DFT results

[MACE-MPA-0 (machine-learned potential)] ordered NiSi0.75Ge0.25 (Pm), -3.6% equibiaxial strain in (010): total energy per atom referenced to zero strain = 12.00 meV/atom, avg. in-plane stress (+ = tension) = -4.254 GPa
[HSE06@PBE] GeS, 2D sheet, both in-plane lattice constants changed by -1%: electron affinity = 3.13 eV
[rigid-ion Morse (force field)] Zn2MgO3 (P-3m1): volume = 9.2 Å³/atom
[PBE+U] CsFeMnO4 (Cm): a-axis lattice constant = 13.86 angstrom, b lattice parameter = 5.762 angstrom, c lattice constant = 9.284 angstrom, lattice parameter β (conventional cell) = 131.4 deg
[GGA-PBEsol] TaMo2N3 (P63/mmc): density of states within about 0.4 eV of the Fermi energy = 0.415 states/eV per atom, energy relative to the P-6m2 ordering = 0.969 meV/atom
[PBE+D3(BJ)] ScCuPCl (R3m): magnetic moment = 0.11 μB/atom
[GGA-PBEsol] ZrGeSi2O8 (C2), -1.5% biaxial strain in the (100) plane: CBM effective mass = 0.67 m0
[GGA-PBE] VTiO3 (R-3), +2% biaxial strain in (11-20), no Poisson relaxation: mean nearest-neighbour distance = 1.971 angstrom, minimum first-shell distance around V = 2.077 angstrom, maximum first-shell bond length around vanadium = 2.119 angstrom
[HSE06@PBE] hexagonal CdS, -2.4% biaxial strain in (0001), no Poisson relaxation: calculated Eg = 2.06 eV; vs experiment: unstrained CdS (P63mc): band gap 2.42 eV
[WC] InSc2N3 (P-3m1): hole conductivity effective mass (directional harmonic mean) = 0.406 m0
[PET-MAD-S 1.6 (machine-learned potential)] Hg2AsCl (P3m1): volume = 30.5 Å³/atom
[PBE+U] SnNi2Eu2 (P4/mbm): ΔHf = -0.25 eV atom⁻¹
[PET-MAD-S 1.6 (machine-learned potential)] Sn4InCuAu2 (Pmn21): frequency of the lowest Γ-point optical mode (negative values denote imaginary frequencies) = -29.36 cm^-1
[GGA-PBEsol] TiSiC2 (P63mc): calculated direct band gap = 1.172 eV
[MACE-MPA-0 (machine-learned potential)] InAgLa6 (P-6m2): c44 = 11.06 GPa
[GGA-PBEsol] GeSiSb2O (Cc), uniaxial strain ∥ [001]: +1%: volume = 24.0 Å³/atom
[MACE-MPA-0 (machine-learned potential)] Co4NbTi (F-43m): B0 = 203 GPa
[GGA-PBEsol] AlCuAg (P3m1) (remark: without LO-TO splitting): ω_max(Γ) = 295 cm^-1
[r²SCAN] Ba6SiGeO10 (I-42m), +1% equibiaxial strain in (110): total energy per atom referenced to zero strain = 1.217 meV/atom, avg. in-plane stress (+ = tension) = 1.335 GPa
[DFT-LDA] TiO2 (P42/nmc), fixed HfO2 cell: frequency of the lowest Γ-point optical mode (negative values denote imaginary frequencies) = -125.5 cm^-1, mean electronic dielectric constant ε∞ = 8.750, isotropically averaged refractive index n(λ → ∞) = 2.958; vs experiment: unstrained TiO2 (phase not stated): refractive index 2.71 (polymorph); unstrained TiO2 (rutile, P42/mnm): electronic permittivity 7.37 (weighted mean over directions)
[GFN1-xTB (tight binding)] Al2InP3 (Cm): volume = 23.0 Å³/atom
[PBE+D3(BJ)] Mo2WNbS8 (Pmm2), uniaxial strain ∥ [100]: -1%: a-axis lattice constant = 3.157 angstrom, b lattice parameter = 11.96 angstrom, c lattice constant = 5.543 angstrom, mass per unit volume = 5.754 g/cm^3, mean nearest-neighbour distance = 2.406 angstrom, minimum first-shell distance around Nb = 2.431 angstrom
[LAK] B1 InN: calculated Eg = 0.54 eV; vs experiment: InN (phase not stated): band gap 0.7 eV (298 K, low doping, approximate)
[MACE-MPA-0 (machine-learned potential)] TaSrNO2 (Ama2): relative energy vs. the I4/mcm polymorph = -49.99 meV/atom
[PET-MAD-S 1.6 (machine-learned potential)] HfSrO3 (Imma), +3% biaxial strain in (001), no Poisson relaxation: total energy per atom referenced to zero strain = 26.93 meV/atom, avg. in-plane stress (+ = tension) = 9.964 GPa
[GGA-PBE] ZrTe2, sheet, +1% uniaxial strain along a shortest lattice vector: electron work function = 4.89 eV
[PBE+D3(BJ)] AlB3N4 (Imm2), at p = 0.5 GPa: calculated Eg = 2.19 eV
[GGA-PBE] Ni4V4B2Si5 (I4/mmm): a-axis lattice constant = 12.00 angstrom, c lattice constant = 4.783 angstrom
[GGA-PBEsol] β-Si3N4, -0.75% equibiaxial strain in (10-10): c lattice constant = 2.889 angstrom, mass per unit volume = 3.207 g/cm^3, mean nearest-neighbour distance = 1.731 angstrom, minimum first-shell distance around Si = 1.729 angstrom, maximum first-shell bond length around silicon = 1.741 angstrom, strain perpendicular to the (10-10) plane = 0.557 %; vs experiment: unstrained Si3N4 (P63/m): density 3.2 g/cm³ (ceramic, hot-pressed, >95% Si3N4); unstrained Si3N4 (β, P63/m): a = 7.602, c = 2.907 Å
[SevenNet-l3i5 (machine-learned potential)] Al2ScYO6 (P-3m1): B0 = 179 GPa
[GGA-PBE] CrY2N2O2 (P-6m2), at p = 2.5 GPa: magnetic moment = 0.22 μB/atom
[GLLB-SC] monoclinic YLiO2, -1.2% equibiaxial strain in (001): CBM effective mass = 0.54 m0